Relaxed structures from a DFT study of Br on As's site in InAs (F-43m)

They can include metastable forms, forms that only their symmetry keeps from distorting, and reference structures, such as a clean host or a free molecule. Many lattices were held, and may come from another functional.

A supercell with the defect (31 As, 1 Br and 32 In atoms, charge +2), relaxed in r2SCAN:
64
Lattice="0 12.2627 0 -12.2627 0 0 0 0 12.2627" pbc="T T T"
In -6.1 0 0.001
In -3.098 3.066 0
In -0.001 6.164 0.001
In -9.197 9.165 0
Br -10.73 1.534 1.532
As -4.598 1.535 1.532
As -1.553 4.621 1.496
As -10.729 7.666 1.532
As -4.598 7.664 1.532
As -7.642 10.71 1.496
As -7.642 4.621 1.568
As -1.554 10.71 1.568
In -3.098 0 3.066
In -6.101 3.066 3.067
In -3.079 6.143 3.076
In -9.198 6.164 3.067
In -6.12 9.184 3.075
In -0.001 9.166 3.067
In -0.192 3.257 3.257
In -9.007 12.072 3.257
As -1.553 1.498 4.619
As -7.642 1.569 4.619
As -10.693 4.621 4.619
As -4.596 4.604 4.603
As -7.659 7.667 4.603
As -1.537 7.664 4.602
As -10.764 10.71 4.619
As -4.599 10.726 4.602
In -3.079 3.073 6.145
In -6.127 6.136 6.137
In -0.01 6.143 6.144
In -9.19 9.184 6.145
In -3.07 9.193 6.136
In -6.12 12.252 6.144
In 0 0 6.164
In -9.197 3.066 6.164
As -10.729 1.535 7.664
As -4.598 1.532 7.663
As -7.658 4.604 7.665
As -1.538 4.604 7.662
As -10.729 7.664 7.664
As -4.598 7.667 7.663
As -7.66 10.726 7.662
As -1.536 10.726 7.665
In -9.198 0 9.166
In -6.119 3.073 9.185
In -0.001 3.066 9.166
In -9.188 6.142 9.186
In -3.071 6.136 9.193
In -6.128 9.193 9.194
In -0.01 9.184 9.185
In -3.078 12.252 9.186
As -7.642 1.499 10.708
As -1.553 1.569 10.708
As -10.765 4.621 10.708
As -4.599 4.604 10.723
As -7.658 7.664 10.724
As -1.537 7.667 10.724
As -10.694 10.71 10.707
As -4.597 10.726 10.725
In -9.007 3.257 12.073
In -0.192 12.071 12.072
In -6.12 6.142 12.254
In -3.079 9.184 12.255

A supercell with the defect (107 As, 1 Br and 108 In atoms, charge +2), relaxed in r2SCAN:
216
Lattice="0 18.3941 0 -18.3941 0 0 0 0 18.3941" pbc="T T T"
In -12.216 0.005 0.005
In -3.112 3.061 0.005
In -18.389 6.178 0.005
In -15.334 15.282 0.005
Br -16.861 1.533 1.533
As -10.702 1.533 1.533
As -4.627 1.533 1.533
As -7.664 4.604 1.533
As -1.559 4.624 1.497
As -16.861 7.693 1.533
As -10.722 7.673 1.54
As -4.607 7.673 1.526
As -13.79 10.73 1.533
As -7.664 10.73 1.533
As -1.538 10.73 1.533
As -16.861 13.767 1.533
As -10.722 13.787 1.526
As -4.607 13.787 1.54
As -13.77 16.835 1.497
As -7.664 16.856 1.533
As -13.77 4.624 1.569
As -1.559 16.835 1.569
In -3.112 0.005 3.06
In -12.216 3.061 3.06
In -6.145 3.075 3.075
In -9.19 6.137 3.068
In -15.334 6.178 3.06
In -3.092 6.158 3.075
In -12.257 9.204 3.068
In -6.136 9.202 3.07
In -0.009 9.211 3.075
In -15.319 12.249 3.075
In -9.193 12.259 3.07
In -3.071 12.256 3.068
In -18.389 15.282 3.06
In -12.237 15.303 3.075
In -6.138 15.323 3.068
In -9.183 18.385 3.075
In -0.2 3.265 3.265
In -15.129 18.195 3.265
As -7.664 1.533 4.604
As -1.559 1.497 4.624
As -13.77 1.569 4.624
As -16.825 4.624 4.624
As -10.724 4.604 4.604
As -4.601 4.6 4.6
As -13.79 7.67 4.604
As -7.664 7.666 4.602
As -1.535 7.667 4.6
As -16.861 10.73 4.604
As -10.728 10.73 4.602
As -4.601 10.729 4.602
As -13.794 13.793 4.6
As -7.665 13.793 4.602
As -1.539 13.789 4.604
As -16.898 16.835 4.624
As -10.728 16.86 4.6
As -4.605 16.856 4.604
In -9.19 3.068 6.136
In -12.259 6.135 6.135
In -6.134 6.137 6.137
In -15.326 9.204 6.136
In -9.196 9.198 6.135
In -3.071 9.2 6.137
In -12.257 12.26 6.137
In -6.132 12.262 6.135
In -0.002 12.256 6.136
In -9.194 15.323 6.137
In -3.069 15.325 6.135
In -6.138 18.392 6.136
In -18.389 0.005 6.178
In -15.334 3.061 6.178
In -3.092 3.075 6.157
In -0.009 6.158 6.157
In -15.319 15.303 6.157
In -12.237 18.385 6.157
As -16.861 1.533 7.693
As -10.722 1.539 7.673
As -4.607 1.526 7.673
As -13.79 4.604 7.671
As -7.664 4.601 7.666
As -1.535 4.6 7.667
As -16.855 7.673 7.673
As -10.729 7.665 7.665
As -4.6 7.666 7.666
As -13.793 10.73 7.666
As -7.664 10.73 7.666
As -1.536 10.729 7.666
As -16.868 13.787 7.673
As -10.728 13.794 7.666
As -4.599 13.795 7.665
As -13.794 16.86 7.667
As -7.665 16.858 7.666
As -1.539 16.856 7.671
In -12.257 3.068 9.203
In -6.136 3.07 9.201
In -0.009 3.075 9.211
In -15.326 6.137 9.203
In -9.196 6.135 9.198
In -3.071 6.137 9.199
In -12.259 9.198 9.198
In -6.133 9.199 9.199
In -0.004 9.202 9.201
In -15.324 12.259 9.201
In -9.195 12.261 9.199
In -3.069 12.262 9.198
In -12.257 15.323 9.199
In -6.132 15.325 9.198
In -0.002 15.323 9.203
In -15.319 18.385 9.211
In -9.193 18.39 9.201
In -3.071 18.392 9.203
As -13.79 1.533 10.73
As -7.664 1.533 10.73
As -1.538 1.533 10.73
As -16.861 4.604 10.73
As -10.728 4.601 10.731
As -4.601 4.601 10.729
As -13.793 7.666 10.731
As -7.664 7.665 10.73
As -1.536 7.666 10.729
As -16.861 10.73 10.73
As -10.729 10.73 10.73
As -4.6 10.73 10.73
As -13.793 13.793 10.729
As -7.664 13.794 10.73
As -1.536 13.793 10.731
As -16.861 16.856 10.73
As -10.728 16.858 10.729
As -4.601 16.858 10.731
In -15.319 3.075 12.249
In -0.009 18.385 12.249
In -9.193 3.07 12.258
In -3.071 3.068 12.256
In -12.257 6.137 12.26
In -6.132 6.135 12.261
In -0.002 6.137 12.256
In -15.324 9.202 12.258
In -9.195 9.199 12.261
In -3.069 9.198 12.261
In -12.259 12.262 12.261
In -6.133 12.261 12.261
In -0.004 12.259 12.258
In -15.326 15.323 12.256
In -9.196 15.325 12.261
In -3.071 15.323 12.26
In -12.257 18.392 12.256
In -6.136 18.39 12.258
As -16.861 1.533 13.767
As -10.722 1.526 13.787
As -4.607 1.539 13.787
As -13.794 4.6 13.793
As -7.665 4.601 13.794
As -1.539 4.604 13.789
As -16.868 7.673 13.787
As -10.728 7.666 13.794
As -4.599 7.665 13.795
As -13.793 10.729 13.794
As -7.664 10.73 13.794
As -1.536 10.73 13.794
As -16.855 13.787 13.787
As -10.729 13.795 13.795
As -4.6 13.794 13.794
As -13.79 16.856 13.789
As -7.664 16.858 13.794
As -1.535 16.86 13.793
In -15.334 0.005 15.282
In -18.389 3.061 15.282
In -12.237 3.075 15.302
In -6.138 3.068 15.323
In -9.194 6.137 15.323
In -3.069 6.135 15.325
In -15.319 6.158 15.302
In -12.257 9.2 15.323
In -6.132 9.198 15.324
In -0.002 9.204 15.323
In -15.326 12.256 15.323
In -9.196 12.262 15.324
In -3.071 12.26 15.323
In -12.259 15.325 15.325
In -6.134 15.323 15.323
In -0.009 15.303 15.302
In -9.19 18.392 15.323
In -3.092 18.385 15.302
As -13.77 1.497 16.836
As -1.559 1.569 16.836
As -16.898 4.624 16.836
As -16.825 16.835 16.836
As -7.664 1.533 16.856
As -10.728 4.6 16.86
As -4.605 4.604 16.856
As -13.794 7.667 16.86
As -7.665 7.666 16.859
As -1.539 7.67 16.856
As -16.861 10.73 16.856
As -10.728 10.729 16.859
As -4.601 10.73 16.859
As -13.79 13.789 16.856
As -7.664 13.793 16.859
As -1.535 13.793 16.86
As -10.724 16.856 16.856
As -4.601 16.86 16.86
In -15.129 3.265 18.194
In -0.2 18.195 18.194
In -9.183 3.075 18.385
In -6.138 6.137 18.392
In -12.237 6.158 18.385
In -15.319 9.211 18.385
In -9.193 9.202 18.39
In -3.071 9.204 18.392
In -0.009 12.249 18.385
In -12.257 12.256 18.392
In -6.136 12.259 18.39
In -9.19 15.323 18.392
In -3.092 15.303 18.385
In -6.145 18.385 18.385

A supercell with the defect (31 As, 1 Br and 32 In atoms, charge +2), relaxed in HSE06 with r2SCAN's correction to the forces for the k-mesh:
64
Lattice="0 12.2189 0 -12.2189 0 0 0 0 12.2189" pbc="T T T"
In -6.078 0.001 0.001
In -3.086 3.055 0
In -0.001 6.142 0.001
In -9.165 9.133 0
Br -10.692 1.528 1.527
As -4.581 1.53 1.527
As -1.549 4.606 1.492
As -10.691 7.639 1.526
As -4.582 7.636 1.527
As -7.613 10.67 1.492
As -7.614 4.605 1.561
As -1.549 10.67 1.561
In -3.087 0 3.055
In -6.078 3.056 3.056
In -9.164 6.142 3.055
In -3.069 6.122 3.066
In -6.097 9.149 3.064
In -0.001 9.133 3.055
In -8.97 12.024 3.25
In -0.196 3.25 3.25
As -1.549 1.494 4.604
As -7.613 1.563 4.603
As -10.656 4.606 4.603
As -4.58 4.588 4.588
As -7.632 7.64 4.587
As -1.531 7.637 4.586
As -10.725 10.671 4.604
As -4.582 10.688 4.585
In 0 0.001 6.142
In -9.164 3.055 6.141
In -3.07 3.062 6.125
In -6.106 6.115 6.115
In -0.011 6.122 6.123
In -9.158 9.15 6.124
In -3.059 9.161 6.114
In -6.097 12.207 6.122
As -10.691 1.53 7.636
As -4.582 1.525 7.636
As -7.631 4.587 7.638
As -1.533 4.588 7.635
As -10.691 7.636 7.637
As -4.581 7.639 7.636
As -7.633 10.687 7.635
As -1.53 10.688 7.637
In -9.165 0.001 9.132
In -0.001 3.056 9.132
In -6.096 3.062 9.151
In -9.155 6.122 9.152
In -3.061 6.114 9.16
In -0.01 9.149 9.152
In -6.106 9.16 9.161
In -3.068 12.208 9.152
As -7.614 1.494 10.669
As -1.549 1.563 10.668
As -10.726 4.605 10.669
As -4.583 4.587 10.685
As -7.631 7.636 10.686
As -1.532 7.639 10.687
As -10.656 10.67 10.667
As -4.58 10.687 10.687
In -8.971 3.25 12.025
In -0.196 12.023 12.024
In -6.097 6.121 12.209
In -3.07 9.15 12.212

A supercell with the defect (31 As, 1 Br and 32 In atoms, charge +2), relaxed in PBEsol with r2SCAN's correction to the forces for the k-mesh:
64
Lattice="0 12.2452 0 -12.2452 0 0 0 0 12.2452" pbc="T T T"
In -6.09 0.001 0
In -0.001 6.157 -0.001
In -9.183 9.152 -0.001
Br -10.711 1.535 1.526
As -4.59 1.532 1.53
As -1.551 4.615 1.491
As -10.714 7.656 1.53
As -4.592 7.653 1.53
As -7.63 10.694 1.491
As -7.63 4.616 1.568
As -1.553 10.693 1.571
In -6.089 3.063 3.062
In -3.072 6.132 3.07
In -9.184 6.156 3.061
In -0.003 9.149 3.064
In -6.114 9.172 3.07
In -3.097 12.243 3.064
In -0.185 3.244 3.247
In -9.001 12.061 3.246
As -1.553 1.491 4.614
As -7.63 1.57 4.612
As -10.675 4.615 4.612
As -4.589 4.598 4.598
As -7.648 7.656 4.598
As -1.537 7.65 4.598
As -10.754 10.694 4.613
As -4.596 10.707 4.598
In -3.073 3.068 6.134
In -6.118 6.128 6.128
In -0.009 6.132 6.133
In -9.178 9.174 6.134
In -3.067 9.179 6.129
In -6.114 12.236 6.133
In -9.182 3.063 6.155
In -0.002 12.243 6.158
As -10.714 1.533 7.652
As -4.591 1.529 7.653
As -7.645 4.598 7.655
As -1.537 4.599 7.65
As -10.714 7.653 7.653
As -4.593 7.655 7.654
As -7.648 10.71 7.651
As -1.536 10.708 7.657
In -9.184 0.001 9.151
In -6.112 3.068 9.173
In -0.001 3.063 9.15
In -9.174 6.132 9.173
In -3.067 6.128 9.179
In -6.119 9.181 9.181
In -0.008 9.172 9.175
In -3.071 12.236 9.175
As -7.631 1.495 10.693
As -1.55 1.57 10.692
As -10.752 4.616 10.692
As -4.593 4.598 10.707
As -7.647 7.652 10.708
As -1.537 7.656 10.709
As -10.675 10.694 10.691
As -4.589 10.71 10.709
In -9.003 3.244 12.064
In -0.185 12.06 12.063
In -3.094 3.063 12.244
In -6.112 6.133 12.235
In -3.073 9.174 12.239
